Computed values

Formula, Symmetry, Case, measured, Theory, Result
orthorhombic Tl₂MnCrF₇ (thallium manganese chromium fluoride), Imma, -, -, PBE+U, largest spin moment on one atom 4.680 μB
cadmoselite (cadmium(II) selenide), -, +0.5% [0001] uniaxial strain, unstrained CdSe (P63mc): volume = 28.05 Å³/atom (diffraction), DFT-LDA, volume 27.0 Å³/atom
rhombohedral VCr₂N₃ (vanadium chromium nitride), R32, -, -, GGA-PBE, volume 8.2 Å³/atom
orthorhombic ordered Ga₀.₅Al₀.₅As₀.₅P₀.₅, Pmm2, pressure: 1.5 GPa, -, GGA-PBEsol, lowest optical phonon at the zone centre (negative if imaginary) 90.50 cm⁻¹; mean electronic relative permittivity 10.26; long-wavelength refractive index (mean over directions) 3.203